DFT results

r²SCAN+rVV10 run on rhombohedral CuLuPbS3 (space group R3m) finished: computed energy gap = 1.2 eV
HSE06 hybrid DFT run on UO2(OH) (space group Pna21) finished: computed energy gap = 3.7 eV
r²SCANh run on GaTaO4 (space group I41md) finished: computed energy gap = 3.9 eV [experiment: GaTaO4 (P2/c): band gap = 4.61 eV (powder, diffuse reflectance)]
HSE06 hybrid DFT run on rhombohedral AsO3Sc (space group R3c) finished: computed energy gap = 2.1 eV
HSE06 hybrid DFT run on monoclinic F6Fe2LiNa (space group Pc) finished: computed energy gap = 3.7 eV
r2SCAN meta-GGA run on triclinic Al3BeN5Si (space group P1) finished: computed energy gap = 5.5 eV
r2SCAN meta-GGA run on tetragonal LiAlO2 (lithium aluminate) (space group P4/nmm) finished: computed energy gap = 3.6 eV
r²SCAN+rVV10 run on BaSnF4 (space group P4/nmm) finished: computed energy gap = 3.8 eV
HSE06+D3 run on trigonal I6Mg2Pb (space group P-31m) finished: computed energy gap = 3.7 eV
r2SCAN meta-GGA run on orthorhombic C3Co3La3Sr (space group Pmmm) finished: computed energy gap = 0.0 eV
HSE06 hybrid DFT run on orthorhombic ClIN2Ti2 (space group Pmm2) finished: computed energy gap = 0.4 eV
HSE06 hybrid DFT run on orthorhombic PbPt2Rb2 (space group Ibam) finished: computed energy gap = 0.0 eV
DD-r²SCANH with spin-orbit coupling run on tetragonal KMgSb (space group P4/nmm) finished: computed energy gap = 2.2 eV
r²SCAN+U run on rhombohedral Co2K2O5 (space group R32) finished: computed energy gap = 1.7 eV
r²SCAN+rVV10 run on hexagonal FH3KO4P (space group P63) finished: computed energy gap = 6.7 eV
HSE06 hybrid DFT run on orthorhombic Ba5Sb4 (space group Cmce) finished: computed energy gap = 0.7 eV
r2SCAN meta-GGA run on monoclinic Na2O4TiZn (space group Pc) finished: computed energy gap = 4.1 eV
TASK run on cubic O6PaRa2Y (space group Fm-3m) finished: computed energy gap = 4.2 eV
HSE06 hybrid DFT run on NaBa2Ta3O10 (space group I-4m2) finished: computed energy gap = 3.4 eV
r²SCAN0 run on rhombohedral NaMgF3 (sodium magnesium fluoride) (space group R-3c) finished: computed energy gap = 10.6 eV
HSE06 hybrid DFT run on tetragonal Br4Cs2I2Sn (space group I4/mmm) finished: computed energy gap = 1.6 eV [experiment: Br4Cs2I2Sn (alloy, Fm-3m): band gap = 1.63 eV (film, from diffuse reflectance spectra)]
r2SCAN meta-GGA run on Co2NiGa (space group P4/mmm) finished: computed energy gap = 0.0 eV
r2SCAN meta-GGA run on monoclinic LiMg2N2Na (space group P21/m) finished: computed energy gap = 1.4 eV
DFT (PBE) run on monoclinic Cs2I11In3 (space group C2) finished: computed energy gap = 2.3 eV